First-principles data

Compound  Symmetry  System  Method  Computed smallest direct gap [eV]  measured
AgSrSH  P4/nmm  using the SrAgSF cell parameters  HSE06@PBE  2.319  -
delafossite AlCuO₂  R3̄m  (0001) biaxial strain, ε = +2.4%  GW (G0W0@PBE)  3.883  -
NaNbO₃ (sodium niobium oxide)  Pnma  -  HSE06@PBE  4.136  NaNbO3 (Pbcm): smallest direct gap = 4.45 eV (295 K, spectroscopic ellipsometry)
ZrSiO4  Cmmm  at 3 GPa  DFT-PBEsol  1.459  -
ZrS₂ (zirconium sulfide)  -  2D form, using the PtS₂ cell parameters  HSEsol  2.491  -
Sc₂Ge₂Te₅  P3̄m1  +2.4% [112̄0] uniaxial strain, lateral dimensions fixed  HSEsol  1.052  -
zinc blende AlP  F4̄3m  -  DFT-HSE06  4.209  smallest direct gap = 3.62 eV
Cd4PTe2Br  Pmm2  -  HSE03  0.882  -